First-principles data

1. ZrHf3N4 (space group Pm-3m): GGA-PBEsol Poisson's ratio (Hill average) 0.255, longitudinal speed of sound in a polycrystal 6.381 km/s, transverse speed of sound in a polycrystal 3.659 km/s, elastic Debye temperature 536.0 K
2. TaW7 (space group Im-3m): GGA-PBEsol Poisson's ratio (Hill average) 0.288, longitudinal speed of sound in a polycrystal 5.178 km/s, transverse speed of sound in a polycrystal 2.823 km/s, elastic Debye temperature 373.0 K
3. LiF: DFT-LDA Poisson's ratio (Hill average) 0.211, longitudinal speed of sound in a polycrystal 7.680 km/s, transverse speed of sound in a polycrystal 4.650 km/s, elastic Debye temperature 782.1 K; vs experiment: Poisson's ratio = 0.225, longitudinal speed of sound = 7.144 km/s (rock salt, 295 K, adiabatic, Hill average from single-crystal constants, ultrasonic pulse), transverse speed of sound = 4.285 km/s (rock salt, 297 K, adiabatic, Hill average from single-crystal constants, resonance), Debye temperature = 736 K (calorimetric)
4. rock-salt RbH: GGA-PBE Poisson's ratio (Hill average) 0.200, longitudinal speed of sound in a polycrystal 2.964 km/s, transverse speed of sound in a polycrystal 1.815 km/s, elastic Debye temperature 197.2 K
5. AlAs: GGA-PBEsol Poisson's ratio (Hill average) 0.269, Vickers hardness (empirical estimate) 5.976 GPa, longitudinal speed of sound in a polycrystal 5.817 km/s, transverse speed of sound in a polycrystal 3.273 km/s, elastic Debye temperature 381.8 K; vs experiment: Poisson's ratio = 0.27, microindentation hardness = 5 GPa (sphalerite, 50 g load), longitudinal speed of sound = 5.7 km/s (approximate, derived from GaAs/AlAs superlattice line frequencies with elastic model, along growth axis, Raman folded acoustic phonons), Debye temperature = 416 K (single crystal)
6. GaAs: GGA-PBEsol Poisson's ratio (Hill average) 0.243, Vickers hardness (empirical estimate) 6.504 GPa, longitudinal speed of sound in a polycrystal 4.891 km/s, transverse speed of sound in a polycrystal 2.852 km/s, elastic Debye temperature 332.7 K; vs experiment: Poisson's ratio = 0.24, microindentation hardness = 721 kgf/mm², longitudinal speed of sound = 5.09 km/s (298 K), transverse speed of sound = 3.35 km/s (single crystal, 300 K, piezoelectrically active shear mode), Debye temperature = 344 K (cubic)
7. rock-salt HfC (space group Fm-3m): GGA-PBE Poisson's ratio (Hill average) 0.196, longitudinal speed of sound in a polycrystal 6.230 km/s, transverse speed of sound in a polycrystal 3.832 km/s, elastic Debye temperature 540.4 K; vs experiment: Poisson's ratio = 0.18 (cubic), Debye temperature = 461 K (NaCl type, 298 K, diffraction, X-ray Debye-Waller factors)
8. rock-salt PbTe: PET-OMAD-S (machine-learned potential) Poisson's ratio (Hill average) 0.285, longitudinal speed of sound in a polycrystal 2.816 km/s, transverse speed of sound in a polycrystal 1.543 km/s, elastic Debye temperature 159.0 K; vs experiment: Poisson's ratio = 0.28 (rock salt, ultrasonic sound velocity), longitudinal speed of sound = 2807 m/s, transverse speed of sound = 1559 m/s, Debye temperature = 125 K (cubic, single crystal)
9. rock-salt ScAs (space group Fm-3m): DFT-LDA Poisson's ratio (Hill average) 0.248, longitudinal speed of sound in a polycrystal 5.906 km/s, transverse speed of sound in a polycrystal 3.421 km/s, elastic Debye temperature 422.0 K
10. Ta (space group Im-3m): GGA-PBEsol Poisson's ratio (Hill average) 0.357, longitudinal speed of sound in a polycrystal 4.169 km/s, transverse speed of sound in a polycrystal 1.966 km/s, elastic Debye temperature 253.0 K; vs experiment: Poisson's ratio = 0.342 (bcc), longitudinal speed of sound = 4.1 km/s (polycrystal, 293 K), transverse speed of sound = 2.031 km/s (298 K, quasi-isotropic), Debye temperature = 231 K (calorimetric)
11. Si, pressurized to 6 GPa: GGA-PBE Poisson's ratio (Hill average) 0.262, longitudinal speed of sound in a polycrystal 9.078 km/s, transverse speed of sound in a polycrystal 5.156 km/s, elastic Debye temperature 636.7 K; vs experiment: Si (Fd-3m) at ambient pressure: longitudinal speed of sound = 9101 m/s, transverse speed of sound = 5.34 km/s; Si (diamond cubic, Fd-3m) at ambient pressure: Poisson's ratio = 0.28 (300 K, (100) orientation); Si (diamond, Fd-3m) at ambient pressure: Debye temperature = 650 K (0 K)
12. rock-salt BaO (space group Fm-3m), at 3 GPa: DFT-LDA Poisson's ratio (Hill average) 0.314, longitudinal speed of sound in a polycrystal 4.923 km/s, transverse speed of sound in a polycrystal 2.566 km/s, elastic Debye temperature 316.6 K; vs experiment: BaO (NaCl type, Fm-3m) at ambient pressure: Debye temperature = 291 K (from elastic constants); BaO (rock salt, Fm-3m) at ambient pressure: Poisson's ratio = 0.297 (298 K, adiabatic, Hill average of single-crystal constants, ultrasonic pulse), longitudinal speed of sound = 4.489 km/s (280 K, adiabatic, Hill average of single-crystal constants, ultrasonic pulse), transverse speed of sound = 2.43 km/s (polycrystal)
13. rock-salt BaTe (space group Fm-3m), +1% biaxial strain in the (110) plane: GGA-PBEsol Poisson's ratio (Hill average) 0.259, longitudinal speed of sound in a polycrystal 3.221 km/s, transverse speed of sound in a polycrystal 1.836 km/s, elastic Debye temperature 174.2 K
14. K2NiF6 (space group Fm-3m): GGA-PBEsol Poisson's ratio (Hill average) 0.280, longitudinal speed of sound in a polycrystal 3.535 km/s, transverse speed of sound in a polycrystal 1.954 km/s, elastic Debye temperature 265.5 K
15. pyrite-type RuS2 (space group Pa-3, No. 205): GGA-PBEsol Poisson's ratio (Hill average) 0.226, longitudinal speed of sound in a polycrystal 7.693 km/s, transverse speed of sound in a polycrystal 4.579 km/s, elastic Debye temperature 619.3 K
16. CsI (space group Fm-3m): GGA-PBE Poisson's ratio (Hill average) 0.292, longitudinal speed of sound in a polycrystal 1.957 km/s, transverse speed of sound in a polycrystal 1.062 km/s, elastic Debye temperature 89.88 K; vs experiment: CsI (CsCl type, Pm-3m): longitudinal speed of sound = 2.225 km/s (286 K, Hill average of single-crystal elastic constants, ultrasonic pulse), transverse speed of sound = 1.276 km/s (286 K, Hill average from single-crystal constants, ultrasonic pulse); CsI (Pm-3m): Debye temperature = 125.6 K (from elastic constants, elastic constants at 4.2 K); CsI (cubic, Pm-3m): Poisson's ratio = 0.27 (polycrystal, 293 K)
17. B1 TiC, pressurized to 6 GPa: GGA-PBEsol Poisson's ratio (Hill average) 0.223, longitudinal speed of sound in a polycrystal 10.42 km/s, transverse speed of sound in a polycrystal 6.227 km/s, elastic Debye temperature 962.8 K; vs experiment: TiC (Fm-3m) at ambient pressure: longitudinal speed of sound = 10.12 km/s (ceramic, ultrasonic pulse-echo), transverse speed of sound = 6.1 km/s (ceramic, 96% dense, pulse-echo ultrasonic), Debye temperature = 935 K (single crystal, 295 K, from elastic constants, ultrasonic coherent pulse/cw velocities along [110]); TiC (rock salt, Fm-3m) at ambient pressure: Poisson's ratio = 0.182
18. C (space group Fd-3m, No. 227), pressurized to 12 GPa: GGA-PBEsol Poisson's ratio (Hill average) 0.094, longitudinal speed of sound in a polycrystal 18.36 km/s, transverse speed of sound in a polycrystal 12.29 km/s, elastic Debye temperature 2268 K; vs experiment: C (diamond, Fd-3m) at ambient pressure: Poisson's ratio = 0.07 (indenter), longitudinal speed of sound = 18000 m/s (average value), transverse speed of sound = 12.3 km/s (derived from measured elastic constants), Debye temperature = 1860 K
19. double perovskite Cs2AgAsBr6: r2SCAN meta-GGA Poisson's ratio (Hill average) 0.309, longitudinal speed of sound in a polycrystal 3.045 km/s, transverse speed of sound in a polycrystal 1.600 km/s, elastic Debye temperature 166.2 K
20. MgAgAs-type LuPtSb: PET-OMAD-S (machine-learned potential) Poisson's ratio (Hill average) 0.293, longitudinal speed of sound in a polycrystal 3.711 km/s, transverse speed of sound in a polycrystal 2.009 km/s, elastic Debye temperature 236.6 K
21. vacancy-ordered double perovskite Cs2WCl6 (space group Fm-3m): GGA-PBEsol Poisson's ratio (Hill average) 0.280, longitudinal speed of sound in a polycrystal 2.226 km/s, transverse speed of sound in a polycrystal 1.230 km/s, elastic Debye temperature 132.9 K
22. BN (space group F-43m), +1% biaxial strain in the (111) plane: GGA-PBEsol Poisson's ratio (Hill average) 0.112, longitudinal speed of sound in a polycrystal 15.82 km/s, transverse speed of sound in a polycrystal 10.46 km/s, elastic Debye temperature 1878 K; vs experiment: unstrained BN (cubic, F-43m): Poisson's ratio = 0.12; unstrained BN (zincblende, F-43m): longitudinal speed of sound = 16420 m/s, or 16.42 km/s (orientational average, from measured elastic moduli), transverse speed of sound = 10780 m/s, or 10.78 km/s (orientational average, from measured elastic moduli), Debye temperature = 1700 K
23. KH (space group Fm-3m): GGA-PBEsol Poisson's ratio (Hill average) 0.199, longitudinal speed of sound in a polycrystal 4.432 km/s, transverse speed of sound in a polycrystal 2.716 km/s, elastic Debye temperature 318.5 K
24. clausthalite (PbSe): GGA-PBEsol Poisson's ratio (Hill average) 0.263, longitudinal speed of sound in a polycrystal 3.357 km/s, transverse speed of sound in a polycrystal 1.903 km/s, elastic Debye temperature 206.5 K; vs experiment: Poisson's ratio = 0.291 (isotropic average of measured elastic constants), longitudinal speed of sound = 3.2 km/s (300 K, ultrasonic pulse-echo), transverse speed of sound = 1760 m/s (NaCl type), Debye temperature = 153 K (rock salt, ceramic, calorimetric, low-temperature heat capacity)